Compound; Symmetry; Case; Functional; Remark; Result; lab value
Pd3PtAg2S6; No. 164; -; GGA-PBEsol; -; calculated bandgap 0.3 eV; -
Cu2Ag; No. 129; -; PET-OMat-S (machine-learned potential); -; lowest Γ-point phonon frequency excluding acoustic modes (imaginary reported as negative) 51.58 cm-1; -
MgZn2SbS4; No. 121; -; GGA-PBEsol; -; enthalpy of formation -0.5 eV per atom; -
Sr3Ca3PbS8; No. 166; -; r²SCAN; doubtful; hole effective mass mh* harmonically averaged over directions 0.554 m0; -
sodium azide (NaN3); No. 12; -; HSE; -; calculated bandgap 5.4 eV; -
SrAgI2Br; No. 5; fixed BaAgI2Br cell; r2SCAN+D3(BJ); -; "lowest Γ-point phonon frequency excluding acoustic modes (imaginary reported as negative) 19.49 cm-1; average ε∞ 3.788; long-wavelength refractive index n∞ averaged over polarisation directions 1.946"; -
In2Ga3P3As2; No. 160; +1.5% (11-20) biaxial strain; HSE03; -; "calculated minimum direct energy gap 0.502 eV; E_strained − E_unstrained 5.001 meV/atom; average in-plane stress (tensile positive) 2.224 GPa"; -
Mg2Cd2Zn2Te5S; C2; -; r²SCAN; -; hole effective mass mh* harmonically averaged over directions 0.342 m0; -
Mg4AsPN6; No. 8; -; PET-OMat-S+D3(BJ) (machine-learned potential); -; enthalpy of formation -0.9 eV per atom; -
Sb2Se3; P21/m; -; GGA-PBEsol; -; average volume per atom 28 Å3/atom; Sb2Se3 (Pnma): volume 26.92 Å³/atom (diffraction)
HfZrAg2; No. 99; -; GGA-PBEsol; -; average volume per atom 19 Å3/atom; -
Rb2CuAuO4; No. 38; -; r2SCAN+D3(BJ); -; static εr 6; -
CePdSb; No. 194; -; HSE; -; average volume per atom 25 Å3/atom; -
Mg3Sc2O6; No. 160; -; MACE-MPA-0+D3(BJ) (machine-learned potential); -; "single-crystal elastic constant C44 47.96 GPa; Poisson's ratio (Voigt–Reuss–Hill average) 0.340; polycrystalline longitudinal sound velocity 7.886 km/s; transverse elastic wave velocity in the polycrystal 3.883 km/s; Debye temperature ΘD from the average sound velocity 564.0 K"; -
AgGa2Zn5; I4/mmm; -; r²SCAN; -; average volume per atom 15 Å3/atom; -
YPt2In; No. 225; -; r²SCAN; -; "density 12.73 g/cm^3; average distance from each atom to its closest neighbor 2.930 Å; lattice parameter a 6.766 Å; Y-site bond length averaged over the 8 nearest neighbours 2.930 Å"; -